Calculated properties

[HSE06] Zn5SeS4 in I-4, no. 82: calculated band gap = 3.1 eV
[PBEsol] Nb2Co3Ge in P6_3/mmc, no. 194: calculated band gap = 0.0 eV
[DD-r²SCANH with spin-orbit coupling] Cd4BeTe5 in I-4, no. 82: calculated band gap = 2.0 eV
[evGW0] ZnBeSi2N4 in I-4, no. 82: calculated band gap = 5.7 eV
[HSE06] Mg3Al4Hf(HPO4)4(PO4)4·8H2O in P1: calculated band gap = 2.8 eV
[DD-r²SCANH with spin-orbit coupling] Cd2Si2AsP3 in C2: calculated band gap = 1.9 eV
[HSE06] RbAs in P2_12_12_1, no. 19: calculated band gap = 1.2 eV
[HSE06] AgAu(CN)4 in P2/c: calculated band gap = 4.1 eV
[HSE06] Nb5AlC2 in Immm, no. 71: calculated band gap = 0.0 eV
[PBE0] LaZr15O32 in P1: calculated band gap = 2.5 eV
[HSE06] DyAgSe2 in I4_1md, no. 109 (remark: 4f levels left out): calculated band gap = 1.4 eV
[HSE06] ZrWO4 in I4_1/amd, no. 141: calculated band gap = 2.7 eV
[HSE06] C5H9O2N in P2_1/c, no. 14: calculated band gap = 6.6 eV
[DD-RSH-CAM with spin-orbit coupling] matlockite (PbClF) in P4/nmm, no. 129: calculated band gap = 5.1 eV; vs measured: optical gap = 4.59 eV (single crystal, transmission edge)
[r²SCAN] Sc2CuGa3 in Pmm2, no. 25: calculated band gap = 0.0 eV
[HSE06] MgZnSnO4 in P4_122, no. 91: calculated band gap = 4.0 eV
[r²SCAN] Ga2Ge2O7 in C2/c: calculated band gap = 3.6 eV
[HSE06] ZrSnO3 in R-3, no. 148: calculated band gap = 3.2 eV
[HSE06] Pb2ZrS4 in Pbam, no. 55: calculated band gap = 1.6 eV
[HSE06] MgZnO2 in R-3m, no. 166: calculated band gap = 4.5 eV; vs measured: MgZnO2 (alloy, P63mc): band gap = 4.5 eV (film)
[HSE06] Ba24W6AsBrO48 in Fm-3m, no. 225, spin polarization neglected: calculated band gap = 3.9 eV
[HSE06] NiGeTeO6 in P-31c, no. 163: calculated band gap = 4.2 eV
[r²SCAN] tetragonal CeC2 in I4/mmm: calculated band gap = 0.0 eV; vs measured: band gap = 0 eV (CaC2 type, metallic, no gap)
[HSE06] CrTaO4 in Cmmm, no. 65: calculated band gap = 2.7 eV; vs measured: CrTaO4 (alloy, P42/mnm): band gap = 2.82 eV (UV-vis diffuse reflectance)
[r²SCAN] YMgNi4 in F-43m: calculated band gap = 0.0 eV
[evGW0] β-AgVO3 in Cm: calculated band gap = 3.2 eV
[HSEsol] CuCd8In15Br32 in Cm, no. 8: calculated band gap = 2.5 eV
[r²SCAN] Mn5Ir in Cmmm, no. 65: calculated band gap = 0.0 eV
[r²SCAN+rVV10] AuGeI5 in C2/c, no. 15: calculated band gap = 1.2 eV
[DD-RSH-CAM] M-NdTaO4 (remark: 4f levels left out): calculated band gap = 6.9 eV
[r²SCAN+rVV10] AgPbSbTe3 in P3m1: calculated band gap = 0.2 eV
[HSE06] RbGd2CuSe4 in Cmcm, no. 63: calculated band gap = 1.7 eV